Calculations on PtNi₆Al [P4/mmm] with EAM (force field) yield a shear modulus (VRH average) of 58.33 GPa, an E_VRH of 156.1 GPa, an elastic stiffness coefficient c11 of 206.6 GPa, an elastic stiffness coefficient c12 of 141.8 GPa, an elastic stiffness coefficient c13 of 136.8 GPa and an elastic stiffness coefficient c33 of 199.8 GPa.

Calculations on SiGe [Pmma] with Tersoff (force field) yield a shear modulus (VRH average) of 55.81 GPa and an E_VRH of 137.7 GPa.

Calculations on Ba₂CuSe₃ [P6̄] with SevenNet-l3i5 (machine-learned potential) yield a shear modulus (VRH average) of 2.25 GPa, an E_VRH of 6.57 GPa, an elastic stiffness coefficient c11 of 32.51 GPa, an elastic stiffness coefficient c12 of 31.42 GPa, an elastic stiffness coefficient c13 of 16.00 GPa and an elastic stiffness coefficient c33 of 46.68 GPa.

Calculations on ScAlN₂ [P4/mmm] with SevenNet-l3i5 (machine-learned potential) yield a shear modulus (VRH average) of 139.4 GPa, an E_VRH of 344.9 GPa, an elastic stiffness coefficient c11 of 425.3 GPa, an elastic stiffness coefficient c12 of 85.47 GPa, an elastic stiffness coefficient c13 of 150.5 GPa and an elastic stiffness coefficient c33 of 342.6 GPa.

With MACE-MPA-0+D3(BJ) (machine-learned potential), we obtain for YIn₄N₅ [Immm] a shear modulus (VRH average) of 91.90 GPa and an E_VRH of 233.9 GPa.

With PET-OMat-S (machine-learned potential), we obtain for Ru₂CoCu [Pmm2] a shear modulus (VRH average) of 95.07 GPa, an E_VRH of 246.6 GPa, a Hill-averaged Poisson ratio of 0.297, a polycrystalline P-wave velocity of 5.570 km/s, a vt (polycrystal) of 2.993 km/s and a Debye temperature from elastic constants of 426.5 K.

Calculations on Ag3Au3Sn2 [P-6m2] with MACE-MPA-0 (machine-learned potential) yield a shear modulus (VRH average) of 11.81 GPa, an E_VRH of 33.67 GPa, an elastic stiffness coefficient c11 of 85.91 GPa, an elastic stiffness coefficient c12 of 67.18 GPa, an elastic stiffness coefficient c13 of 67.76 GPa and an elastic stiffness coefficient c33 of 95.62 GPa.

Calculations on InGaP₂ [P4̄m2] (same cell size and shape as InGaAs₂) with LDA yield a shear modulus (VRH average) of 38.52 GPa, an E_VRH of 90.13 GPa, an elastic stiffness coefficient c11 of 101.2 GPa, an elastic stiffness coefficient c12 of 7.32 GPa and an elastic stiffness coefficient c13 of 26.82 GPa.

With PET-OMAD-S+D3(BJ) (machine-learned potential), we obtain for α-lithium nitride a shear modulus (VRH average) of 39.30 GPa, an E_VRH of 96.76 GPa, an elastic stiffness coefficient c11 of 143.5 GPa, an elastic stiffness coefficient c12 of 23.14 GPa, an elastic stiffness coefficient c13 of 14.43 GPa and an elastic stiffness coefficient c33 of 148.9 GPa. Experimentally, it has a C11 of 114 GPa (acoustic slopes of measured phonon dispersion curves), a C12 of 38 GPa (acoustic slopes of measured phonon dispersion curves) and a C33 of 118 GPa (acoustic slopes of measured phonon dispersion curves).

Calculations on rock-salt lead(II) sulfide [Fm3̄m] (pressurized to 4 GPa) with WC yield a shear modulus (VRH average) of 38.05 GPa, an E_VRH of 98.48 GPa, an elastic stiffness coefficient c11 of 198.1 GPa, an elastic stiffness coefficient c12 of 20.49 GPa, an elastic stiffness coefficient c44 of 19.79 GPa and a Hill-averaged Poisson ratio of 0.294. In the lab, PbS (Fm-3m) at ambient pressure shows a Young's modulus of 68.95 GPa (polycrystal, PECS sintered, resonant ultrasound spectroscopy), a C12 of 29.8 GPa (300 K) and a Poisson's ratio of 0.27 (polycrystal). In the lab, PbS (galena, Fm-3m) at ambient pressure shows a shear modulus of 32.6 GPa (isotropic mean value for mineral) and a C44 of 24.8 GPa (single crystal, 298 K). In the lab, PbS (rock salt, Fm-3m) at ambient pressure shows a C11 of 127 GPa (300 K).

Calculations on MgZnF₄ [Cmmm] with PBE yield a shear modulus (VRH average) of 41.06 GPa and an E_VRH of 107.8 GPa.

With SevenNet-0 (machine-learned potential), we obtain for Be₃ZnO₃S [Pm] a shear modulus (VRH average) of 57.22 GPa and an E_VRH of 145.2 GPa.

Calculations on K₃TaNb₂O₉ [Cm] with SevenNet-0 (machine-learned potential) yield a shear modulus (VRH average) of 26.75 GPa, an E_VRH of 74.65 GPa, a Hill-averaged Poisson ratio of 0.395, a polycrystalline P-wave velocity of 5.471 km/s, a vt (polycrystal) of 2.277 km/s and a Debye temperature from elastic constants of 322.3 K.

Calculations on tungsten [Im3̄m] with PET-MAD-S 1.6 (machine-learned potential) yield a shear modulus (VRH average) of 125.8 GPa, an E_VRH of 319.9 GPa, an elastic stiffness coefficient c11 of 410.2 GPa, an elastic stiffness coefficient c12 of 145.5 GPa, an elastic stiffness coefficient c44 of 121.5 GPa and a Hill-averaged Poisson ratio of 0.272. Experimentally, it has a shear modulus of 160.6 GPa (293 K), a Young's modulus of 400 GPa (bulk), a C11 of 500 GPa (single crystal, 298 K), a C12 of 203 GPa (cubic, single crystal, 298 K), a C44 of 161 GPa (single crystal, 293 K) and a Poisson's ratio of 0.27 (polycrystal, 298 K).

With PET-OMAD-S (machine-learned potential), we obtain for magnesia [Pm3̄n] a shear modulus (VRH average) of 31.19 GPa, an E_VRH of 84.47 GPa and a ΔE relative to the B1 phase of 200.2 meV atom⁻¹. As measured, MgO (Fm-3m) has a shear modulus of 130.8 GPa and a Young's modulus of 315 GPa (ceramic, 298 K, typical value).

With MACE-MPA-0 (machine-learned potential), we obtain for Mn2Fe3 [Fmmm] a shear modulus (VRH average) of 77.05 GPa, an E_VRH of 184.7 GPa, a Hill-averaged Poisson ratio of 0.198, a polycrystalline P-wave velocity of 4.985 km/s, a vt (polycrystal) of 3.058 km/s and a Debye temperature from elastic constants of 449.4 K.

Calculations on Zr₂TiSiO₈ [I4̄m2] with rigid-ion Morse (force field) yield a shear modulus (VRH average) of 83.18 GPa, an E_VRH of 222.8 GPa, an elastic stiffness coefficient c11 of 433.3 GPa, an elastic stiffness coefficient c12 of 152.3 GPa, an elastic stiffness coefficient c13 of 126.5 GPa and an elastic stiffness coefficient c33 of 407.1 GPa.

With PBE, we obtain for AgSrN [P42/mmc] a shear modulus (VRH average) of 34.11 GPa, an E_VRH of 87.69 GPa, an elastic stiffness coefficient c11 of 170.6 GPa, an elastic stiffness coefficient c12 of 41.70 GPa, an elastic stiffness coefficient c13 of 32.11 GPa and an elastic stiffness coefficient c33 of 90.31 GPa.

With PBE, we obtain for cubic Ag2O [Pn-3m] a shear modulus (VRH average) of 1.61 GPa, an E_VRH of 4.80 GPa, an elastic stiffness coefficient c11 of 73.54 GPa, an elastic stiffness coefficient c12 of 68.77 GPa, an elastic stiffness coefficient c44 of 1.24 GPa and a Hill-averaged Poisson ratio of 0.489.

With PBEsol, we obtain for NaO₃Cl [P2₁/m] a shear modulus (VRH average) of 6.83 GPa, an E_VRH of 18.75 GPa, a Hill-averaged Poisson ratio of 0.373, a polycrystalline P-wave velocity of 3.646 km/s and a vt (polycrystal) of 1.640 km/s. Experimentally, NaO3Cl (P213) has a longitudinal speed of sound of 4.29 km/s (298 K). Experimentally, NaO3Cl (cubic, P213) has a shear modulus of 13.8 GPa (298 K, Hill average of single-crystal constants, ultrasonic pulse), a Poisson's ratio of 0.277 (298 K, Hill average of single-crystal constants, resonance) and a transverse speed of sound of 2.337 km/s (298 K, Hill average of single-crystal constants, resonance).

Calculations on BaAl₂PbO₆ [P4/mmm] with MACE-MPA-0 (machine-learned potential) yield a shear modulus (VRH average) of 50.18 GPa, an E_VRH of 133.4 GPa, an elastic stiffness coefficient c11 of 168.6 GPa, an elastic stiffness coefficient c12 of 127.4 GPa, an elastic stiffness coefficient c13 of 96.35 GPa and an elastic stiffness coefficient c33 of 192.4 GPa.

With PET-OMat-S (machine-learned potential), we obtain for Li₂Y [Fd3̄m] a shear modulus (VRH average) of 7.50 GPa, an E_VRH of 20.18 GPa, an elastic stiffness coefficient c11 of 30.03 GPa, an elastic stiffness coefficient c12 of 17.59 GPa, an elastic stiffness coefficient c44 of 8.50 GPa and a Hill-averaged Poisson ratio of 0.345.

With MACE-MPA-0 (machine-learned potential), we obtain for InGaAlP₃ [Cm] a shear modulus (VRH average) of 39.79 GPa, an E_VRH of 102.9 GPa, a Hill-averaged Poisson ratio of 0.293, a Vickers hardness (empirical model) of 6.008 GPa, a polycrystalline P-wave velocity of 6.051 km/s and a vt (polycrystal) of 3.272 km/s.

Calculations on Cd2AsI [R3m] (on the lattice of Cd2AsBr) with SevenNet-l3i5+D3(BJ) (machine-learned potential) yield a shear modulus (VRH average) of 4.37 GPa, an E_VRH of 12.62 GPa, an elastic stiffness coefficient c11 of 60.45 GPa, an elastic stiffness coefficient c12 of 44.71 GPa, an elastic stiffness coefficient c13 of 23.41 GPa and an elastic stiffness coefficient c33 of 50.14 GPa.